HfZrTi2N2 (100) (Cmmm), t_film = 10.4 Å
functional: r²SCAN
mean density of states in a window of roughly ±0.2 eV centred on E_F: 0.570 states/eV per atom

TiTaC, film, in (11-20) orientation,, around 9 angstroms thick, outermost tantalum swapped out for niobium
functional: r²SCAN
mean density of states in a window of roughly ±0.2 eV centred on E_F: 0.714 states/eV per atom

Hf3C2N, (001) film, about 14 Å thick
functional: optB88-vdW
mean density of states in a window of roughly ±0.2 eV centred on E_F: 0.159 states/eV per atom

Fe2O3 (R-3c)
functional: PBEsol
mean density of states in a window of roughly ±0.2 eV centred on E_F: 0.800 states/eV per atom
spin polarization ratio near the Fermi energy: -97.96 %
maximum site-projected spin moment: 0.933 Bohr magnetons
experimental value: ordered moment 4.6 μB (for Fe)